α-cesium antimony chloride (P321, no. 150) by GLLB-SC → calculated smallest direct gap 3.922 eV [experiment: Cs3Sb2Cl9 (orthorhombic beta phase, Pnma): optical gap 2.86 eV (UV-vis absorption)]
CdAlGaS₄ (I4̄, no. 82) by HSEsol → calculated smallest direct gap 3.474 eV